Calculations on IrCo2RuSi4 (Pmmm) (at 15 GPa) with optB88-vdW yield a calculated band gap of 0.0 eV. Calculations on monoclinic Zr3SSe5 (Cm) with r2SCAN+rVV10 yield an average of the 6 shortest interatomic distances from the Zr site of 2.672 Å. Calculations on triclinic Cu2AlGaSSe3 (P1) with MACE-MPA-0 (machine-learned potential) yield a formation energy per atom of -0.6 eV per atom. Calculations on SrMg4Ge3 (P4/mmm) with r2SCAN meta-GGA yield a calculated band gap of 0.0 eV. With HSE06 hybrid DFT, we obtain for rhombohedral barium stannate (R-3) (at 10 GPa) a lattice constant a of 5.585 Å, a c of 16.45 Å, a calculated density of 6.815 g/cm³, a mean nearest-neighbour (NN) spacing of 2.130 Å, a min. Ba–1NN distance of 2.502 Å and a longest Ba–neighbour distance in the first coordination sphere of 2.731 Å. Experimentally, BaSnO3 (cubic, Pm-3m) at ambient pressure has a density of 7.24 g/cm³ (298 K). Calculations on ZnSiO3 (Pnma) with r2SCAN meta-GGA yield a hole effective mass (harmonic mean over directions) of 1.963 m0 and an optical transition energy (median) of 12.80 eV. Calculations on SnTe2 (Pa-3) (+1.5% biaxial strain in the (111) plane) with GGA-PBEsol (remark: doubtful) yield an electronic DOS in a window of about ±0.4 eV centered on the Fermi energy of 0.552 states/eV per atom. With HSE06 hybrid DFT, we obtain for IrAsTe (Pca21) a calculated band gap of 1.4 eV. Calculations on hexagonal lithium thallium oxide LiTlO (P63mc) with DFT-LDA yield an electron effective mass m* of 0.28 m0. With r2SCAN meta-GGA, we obtain for monoclinic intermetallic Cu4In3Bi (C2/m) an electronic DOS in a window of about ±0.4 eV centered on the Fermi energy of 0.368 states/eV per atom. With optB86b-vdW, we obtain for triclinic C6H8N3O5Re (P-1) (at 4 GPa) a calculated Eg^dir of 3.132 eV. Calculations on tetragonal lithium magnesium mercury fluoride Li2MgHgF6 (P4/mmm) with rev-vdW-DF2 yield a formation energy per atom of -2.4 eV per atom. Calculations on TaPt2Ni (I4/mmm) with EAM (force field) (remark: doubtful: it relaxed to a cell whose proportions differ from the given one's by over 8%) yield an elastic constant C44 of 73.60 GPa, a Poisson's ratio (Hill) of 0.391, a longitudinal sound speed in the polycrystalline material of 3.931 km/s, a polycrystalline transverse sound velocity of 1.661 km/s and a Debye temperature derived from elastic moduli of 229.6 K. With TASK, we obtain for monoclinic BaLaBS4 (C2/m) a calculated band gap of 3.0 eV. With r2SCAN meta-GGA, we obtain for trigonal MoReS3Se (P3m1) (at 6 GPa) a magnetic moment per atom of 0.1 μ_B/atom. Calculations on tetragonal intermetallic SrMgAl3 (I-4m2) with WC yield an electronic DOS in a window of about ±0.2 eV centered on the Fermi energy of 0.270 states/eV per atom. Calculations on monoclinic yttrium gold oxide YAu3O6 (C2/m) with GGA-PBEsol yield a K0 of 106 GPa. Calculations on BaBe2CdB2O6F2 (P-3) with HSE06 hybrid DFT yield a calculated band gap of 6.2 eV. Calculations on trigonal KAg3CdC6N6 (P312) (biaxially strained by +1.5% in the (0001) plane, cell otherwise fixed) with HSE06 hybrid DFT yield a calculated Eg^dir of 3.603 eV. Calculations on hexagonal intermetallic LaPdIn (P-6m2) with r2SCAN meta-GGA yield a calculated density of 7.851 g/cm³, a mean nearest-neighbour (NN) spacing of 2.947 Å, a lattice constant a of 4.742 Å, a c of 3.912 Å and an average of the 3 shortest interatomic distances from the In site of 2.738 Å. With DD-PBE0, we obtain for NaHCl2 (Pnnm) (+4.5% uniaxial strain along [010], other dimensions held) a calculated band gap of 8.7 eV. Calculations on tetragonal uranium copper silicide UCu2Si2 (P4/nmm) (biaxially strained by +3% in the (100) plane, cell otherwise fixed) with HSE06 hybrid DFT yield a magnetic moment per atom of 0.4 μ_B/atom. As measured, unstrained UCu2Si2 (I4/mmm) has a saturation moment per atom of 0.35 μB (single crystal, 2 K, magnetisation). Calculations on C10H10Br2O2 (Cc) with HSE06+D3 yield a lattice constant a of 5.387 Å, a unit-cell parameter b of 18.06 Å, a c of 11.39 Å, a calculated density of 1.968 g/cm³, a mean nearest-neighbour (NN) spacing of 1.218 Å and a β (conventional cell) of 101.2 °. As measured, it has a = 5.451, b = 18.595, c = 11.426 Å (single crystal, 295 K, single-crystal diffraction, on the paper's own axes). With GGA-PBEsol, we obtain for trigonal Pb4Cd4S7Se (P3m1) a volume of 30 Å3/atom.